Simulation summary

Q: What does GGA-PBEsol give for Ba<sub>3</sub>BrCl<sub>5</sub> (space group #38)?
A: The atomic volume is 29 Å3/atom.

Task: estimate the GGA-PBEsol result for CrNi<sub>2</sub> (space group #71) (on the lattice of MoNi2).
Answer: lowest zone-center optical phonon frequency (negative if imaginary) 155.8 1/cm

Q: What does GGA-PBEsol give for Hf<sub>2</sub>Nb<sub>2</sub>N<sub>3</sub> (space group #139)?
A: The D(E) averaged from about 0.2 eV below to about 0.2 eV above E<sub>F</sub> is 0.426 states/eV per atom, the polycrystalline shear modulus in the Voigt-Reuss-Hill approximation is 146.1 GPa, the aggregate Young's modulus Y (VRH) is 370.2 GPa, the C<sub>11</sub> is 560.6 GPa, the C<sub>12</sub> is 99.40 GPa and the C<sub>13</sub> is 145.7 GPa.

Q: What does r²SCAN give for La<sub>6</sub>N<sub>2</sub>Se<sub>3</sub>S (space group #5)?
A: The D(E) averaged from about 0.4 eV below to about 0.4 eV above E<sub>F</sub> is 0.427 states/eV per atom.

Task: estimate the SCAN+rVV10 result for Ca<sub>4</sub>PCl<sub>5</sub> (space group #12) (+2% uniaxial strain along [100], other dimensions held).
Answer: theoretical min. direct gap 2.278 eV

Task: estimate the PBEsol+SOC result for CuNiO<sub>2</sub> (space group #47).
Answer: net spin moment 0.0 Bohr magnetons per atom

Task: estimate the optB88-vdW result for V<sub>2</sub>ZnN (space group #166).
Answer: formation energy per atom -0.7 eV per atom

Q: What does GGA-PBEsol give for η-AuSn<sub>4</sub> (space group #68) (-0.8% biaxial strain in the (010) plane)?
A: The atomic volume is 25 Å3/atom.
As measured, unstrained AuSn4 (Aea2) has a volume of 24.84 Å³/atom (diffraction).

Q: What does GGA-PBEsol give for NbRuGe (space group P-6m2)?
A: The formation energy per atom is -0.4 eV per atom.

Task: estimate the HSE result for quartz (silica) (space group #154).
Answer: theoretical E<sub>g</sub> 7.7 eV
In the lab, it shows a band gap of 9.0 eV (quartz, approximate).

Q: What does r²SCAN give for RbSnInBr<sub>4</sub>Cl<sub>2</sub> (space group #5) (-0.8% biaxial strain in the (001) plane)?
A: The mean clamped-ion dielectric constant is 3.167 and the isotropically averaged refractive index n(λ → ∞) is 1.780.

Task: estimate the BEEF-vdW result for ZrTiNSe (space group #187).
Answer: D(E) averaged from about 0.2 eV below to about 0.2 eV above E<sub>F</sub> 0.445 states/eV per atom

Q: What does SevenNet-0 (machine-learned potential) give for SnHgNa2SeS3 (space group P1)?
A: The shear sound speed (polycrystalline) is 1.285 km s⁻¹ and the elastic-constant Debye temperature T<sub>D</sub> is 140.8 K.

Task: estimate the HISS result for V<sub>2</sub>Mn (space group #139) (-1% biaxial strain in the (110) plane).
Answer: theoretical E<sub>g</sub> 0.0 eV

Q: What does HISS give for HfNi<sub>2</sub>Si<sub>2</sub> (space group #139)?
A: The D(E) averaged from about 0.2 eV below to about 0.2 eV above E<sub>F</sub> is 0.299 states/eV per atom.

Q: What does SG4 give for Hf<sub>2</sub>TiN<sub>3</sub> (space group #71)?
A: The D(E) averaged from about 0.2 eV below to about 0.2 eV above E<sub>F</sub> is 0.367 states/eV per atom.

Task: estimate the HSE result for BaSrBiVO<sub>6</sub> (space group #146) (remark: without LO-TO splitting).
Answer: highest phonon wavenumber at q = 0 (without LO–TO splitting) 811 1/cm

Q: What does OFR2 give for Ca<sub>2</sub>AuAg (space group #123)?
A: The D(E) averaged from about 0.2 eV below to about 0.2 eV above E<sub>F</sub> is 0.697 states/eV per atom and the ⟨v<sub>F</sub>⟩ is 6.186 10⁵ m/s.

Task: estimate the GGA-PBEsol result for CaIn<sub>2</sub>PbI<sub>6</sub> (space group #146).
Answer: atomic volume 43 Å3/atom

Task: estimate the r2SCAN+rVV10 result for Ti<sub>2</sub>PdTe<sub>3</sub>Se<sub>3</sub> (space group #146).
Answer: atomic volume 25 Å3/atom

Task: estimate the GGA-PBEsol result for Ca2PtO4 (space group Cmmm).
Answer: lowest zone-center optical phonon frequency (negative if imaginary) 117.1 1/cm, mean clamped-ion dielectric constant 4.380 and isotropically averaged refractive index n(λ → ∞) 2.093

Q: What does GGA-PBEsol give for Ta<sub>4</sub>GaSi (space group #97) (on the lattice of Zr4GaSi)?
A: The electrical resistivity at 300 K is 101 μΩ-cm.

Task: estimate the PET-OMat-S (machine-learned potential) result for Hg<sub>4</sub>STe<sub>3</sub> (space group #160) (remark: without LO-TO splitting).
Answer: highest phonon wavenumber at q = 0 (without LO–TO splitting) 222 1/cm

Task: estimate the r²SCAN result for copper chromium diselenide (CuCrSe<sub>2</sub>) (space group #160) (at 10 GPa).
Answer: lowest zone-center optical phonon frequency (negative if imaginary) 90.99 1/cm

Q: What does HSE give for TiNb<sub>2</sub>Al<sub>9</sub> (space group #69) (at 10 GPa) (remark: without LO-TO splitting)?
A: The highest phonon wavenumber at q = 0 (without LO–TO splitting) is 426 1/cm.

Task: estimate the GGA-PBEsol result for Na<sub>2</sub>AcLuS<sub>4</sub> (space group #10).
Answer: bulk elastic modulus 43 GPa

Task: estimate the r²SCAN result for BeMg3SeTeS2 (space group Cm) (-0.8% uniaxial strain along [010]).
Answer: static dielectric constant ε<sub>0</sub> 7

Task: estimate the r2SCAN+SOC result for AgInSn<sub>2</sub> (space group #123).
Answer: atomic volume 24 Å3/atom

Q: What does WC give for VMoIrAu (space group Pmmm) (on the lattice of VMoIrRh)?
A: The D(E) averaged from about 0.2 eV below to about 0.2 eV above E<sub>F</sub> is 0.735 states/eV per atom and the ⟨v<sub>F</sub>⟩ is 3.699 10⁵ m/s.

Q: What does GGA-PBEsol give for InAg<sub>6</sub>Al (space group #123)?
A: The D(E) averaged from about 0.2 eV below to about 0.2 eV above E<sub>F</sub> is 0.286 states/eV per atom.

Task: estimate the r²SCAN result for Ta2CrMn2Fe (space group C2/m) (remark: doubtful).
Answer: net spin moment 0.8 Bohr magnetons per atom

Task: estimate the SCAN result for Ba<sub>4</sub>SeTe<sub>3</sub> (space group #65) (+0.8% biaxial strain in the (001) plane).
Answer: theoretical E<sub>g</sub> 1.9 eV